First-principles data

We ran PBE0@PBE on InP3O9 [Cc] (-0.8% equibiaxial strain in (001)) and found that its calculated energy band gap is 7.11 eV. Experiment gives unstrained InP3O9 (phase not stated) a band gap of 5.6 eV.

When Y2ScInN4 [I4/mmm] is calculated with mBJ, the calculated energy band gap is 1.34 eV.

We ran PBE on NbSe2F [P4/mmm] and found that its calculated energy band gap is 0.00 eV.

When hexagonal diamond Si is calculated with HSE06@PBE, the calculated energy band gap is 1.01 eV. Measurements on Si (P63/mmc) find a band gap of 1.2 eV (4-layer polytype, optical transmission).

We ran PW91 on 2H-SiGe (under uniaxial strain of -0.75% in the [1-100] direction) and found that its calculated energy band gap is 0.38 eV. As measured, Si0.5Ge0.5 (alloy, amorphous) has an optical gap of 1.45 eV (film, hydrogenated a-Si,Ge:H, about 50 at.% Ge, glow discharge, Tauc plot).

When InAl3O6 [R3] is calculated with MS2, the calculated energy band gap is 4.03 eV.

We ran rSCAN on rutile GeO2 [P42/mnm] (+0.75% biaxial strain in the (001) plane) and found that its calculated energy band gap is 1.68 eV. In the lab, unstrained GeO2 (rutile, P42/mnm) shows a band gap of 4.6 eV (single crystal, spectroscopic ellipsometry).

When a two-dimensional (2D) nanosheet of VBiBr6 (uniaxially strained by +2% along a shortest lattice vector) is calculated with WC (remark: doubtful: the gap is so narrow that the bands may be crossed or inverted), the calculated energy band gap is 0.09 eV.